Computed values

CuAgCo<sub>2</sub> (010) surface (Cm), 7.7 Å thick by DFT-PBEsol => E<sub>vac</sub> − E<sub>F</sub> 4.4 eV
VAsBr (P3m1), nanosheet, thickness 1 layer by DFT (LDA) (remark: doubtful) => E<sub>vac</sub> − E<sub>F</sub> 4.6 eV
Cr<sub>2</sub>AsSb (100) surface (Pmn2<sub>1</sub>), 3.6 Å thick by DFT (LDA) => E<sub>vac</sub> − E<sub>F</sub> 5.0 eV
Al<sub>2</sub>NiRu (110) surface (P4/mmm), 6.3 Å thick by DFT-PBEsol => E<sub>vac</sub> − E<sub>F</sub> 4.9 eV
Co<sub>2</sub>GeSi (001) surface (P2<sub>1</sub>), 4.6 Å thick by DFT-PBE => E<sub>vac</sub> − E<sub>F</sub> 4.6 eV
Heusler MnCo2Sb (Fm-3m), (110) surface, 6.3 Å film by r²SCAN+rVV10 => E<sub>vac</sub> − E<sub>F</sub> 4.4 eV
CdMn<sub>2</sub>Si (110) surface (P4/mmm), 3.9 Å thick by DFT-PBEsol => E<sub>vac</sub> − E<sub>F</sub> 4.4 eV
Li2Ga (Cmcm), (010) surface, 9.4 Å film by SCAN => E<sub>vac</sub> − E<sub>F</sub> 3.7 eV
B2 CoFe (110) surface (Pm-3m), 5.9 Å thick by DFT-PBEsol => E<sub>vac</sub> − E<sub>F</sub> 5.0 eV
Sn<sub>3</sub>HfS<sub>4</sub>Se<sub>2</sub>Te<sub>2</sub>, nanosheet by HSE03 (remark: doubtful: this k-mesh is coarse for a metal) => E<sub>vac</sub> − E<sub>F</sub> 5.0 eV
CoMnLi<sub>2</sub>As<sub>2</sub> (001) surface (P-4m2), 18.7 Å thick by DFT-PBE (remark: doubtful) => E<sub>vac</sub> − E<sub>F</sub> 2.8 eV
TiNbAl6 (C2/m), (010) surface, 3.8 Å film by DFT (r2SCAN) => E<sub>vac</sub> − E<sub>F</sub> 4.3 eV
Ti<sub>3</sub>CN<sub>2</sub> (001) surface (I4/mmm), 12.7 Å thick by DFT-PBEsol => E<sub>vac</sub> − E<sub>F</sub> 3.0 eV
ScGe (010) surface (Cmcm), 15.2 Å thick by DFT-PBE => E<sub>vac</sub> − E<sub>F</sub> 2.8 eV
W<sub>2</sub>Ta (001) surface (Fmmm), 20.3 Å thick by rev-vdW-DF2 => E<sub>vac</sub> − E<sub>F</sub> 5.0 eV
ZrMo2S6 (Cm), sheet, 2 layers by SCAN => E<sub>vac</sub> − E<sub>F</sub> 6.2 eV
Pd<sub>2</sub>LaGe<sub>2</sub> (100) surface (I4/mmm), 8.7 Å thick by DFT-PBEsol => E<sub>vac</sub> − E<sub>F</sub> 4.0 eV
VTi<sub>2</sub>CN<sub>2</sub> (11-20) surface (P3m1), 8.9 Å thick by DFT (r2SCAN) => E<sub>vac</sub> − E<sub>F</sub> 3.4 eV
B2 AlCo (110) surface, 4.0 Å thick by DFT-PBEsol => E<sub>vac</sub> − E<sub>F</sub> 4.8 eV
HfNBr, neutral Hf vacancy in a sheet, 24-atom cell by DFT-PBEsol (remark: doubtful) => E<sub>vac</sub> − E<sub>F</sub> 6.7 eV
C (Fmmm), nanosheet, thickness 1 layer by DFT (LDA) => E<sub>vac</sub> − E<sub>F</sub> 4.5 eV [experiment: C (graphene, P63/mmc): work function 4.6 eV (monolayer)]
TiSSe, neutral Se vacancy (VSe) in a sheet, 36 atoms per supercell by DFT-PBE (remark: doubtful) => E<sub>vac</sub> − E<sub>F</sub> 5.2 eV
NiHfSi, (110)-oriented slab, thickness: approx. 10 Å, indexing: ordered cell by DFT-PBEsol => E<sub>vac</sub> − E<sub>F</sub> 4.1 eV
ScOs2 (P63/mmc), (10-10) surface, 13.4 Å film by DFT-PBEsol => E<sub>vac</sub> − E<sub>F</sub> 3.7 eV
Pd<sub>2</sub>CoTi<sub>3</sub>Ge<sub>3</sub> (110) surface (Amm2), 5.3 Å thick by DFT (r2SCAN) => E<sub>vac</sub> − E<sub>F</sub> 4.4 eV
trigonal Ti<sub>2</sub>C (11-20) surface (R-3m), 4.6 Å thick by DFT-PBE => E<sub>vac</sub> − E<sub>F</sub> 3.3 eV
pyrite-type RhSe<sub>2</sub> (001) surface (Pa-3), 12.2 Å thick by DFT-PBE => E<sub>vac</sub> − E<sub>F</sub> 4.7 eV
rock-salt TaC (Fm-3m), (001) surface, 6.7 Å film by DFT-PBE => E<sub>vac</sub> − E<sub>F</sub> 3.5 eV [experiment: work function 4.3 eV ((001) face, experiment quoted from Aizawa)]
body-centered cubic Sr (311) surface, 9.4 Å thick by AM05 => E<sub>vac</sub> − E<sub>F</sub> 0.9 eV [experiment: Sr (Fm-3m): work function 2.59 eV (experimental value quoted from Michaelson's 1977 compilation)]
Ni<sub>2</sub>CoSi<sub>6</sub> (100) surface (Immm), 7.6 Å thick by PW91 => E<sub>vac</sub> − E<sub>F</sub> 4.8 eV
CdI2-type FeI<sub>2</sub>, nanosheet, layer count 2 by DFT (r2SCAN) (remark: not the ground state) => E<sub>vac</sub> − E<sub>F</sub> 5.0 eV
Ga2SeS, neutral Ga vacancy (next to 1 Ga and 3 S) in a sheet, 36-atom cell by DFT (LDA) (remark: doubtful) => E<sub>vac</sub> − E<sub>F</sub> 6.1 eV